Simulation summary

1. beta-NiAl, (110) slab, 10.2 Å film: optB86b-vdW density of states within about 0.2 eV of the Fermi level 0.501 states/eV per atom
2. Pt1 S2 (space group P-3m1, trigonal), sheet, 1 layer: rev-vdW-DF2 cleavage energy 0.41 J/m2
3. alpha-cristobalite SiO2 (space group P4_12_12, tetragonal): HSE06@PBE theoretical smallest direct gap 7.567 eV; vs experiment: SiO2 (P42/mnm): optical gap = 8.75 eV (single crystal, 290 K, optical absorption threshold)
4. spinel Ni2GeO4: PBE+U (remark: doubtful) net moment 0.57 μB/atom
5. η-AuSn4 (space group Ccce), (001) surface, 9.8 Å film: PBE (remark: doubtful: it includes the strain energy of another functional's geometry) surface energy 0.37 J/m2
6. Ga3Ge2 (space group R-3m), (10-11) surface, 10.5 Å film: rev-vdW-DF2 work function 4.28 eV
7. Ge2SSe (space group P21/m), sheet, 4 layers: LDA ionization energy 4.65 eV; vs experiment: Ge2SSe (alloy, Pnma): ionisation energy = 5.6 eV (XPS)
8. WSSe (space group P-3m1): LDA theoretical widest gap near the Fermi level 0.697 eV, theoretical gap between filled and empty levels 0.697 eV; vs experiment: WSSe (P3m1): optical gap = 1.84 eV (film, 1 layer, photoluminescence band centre)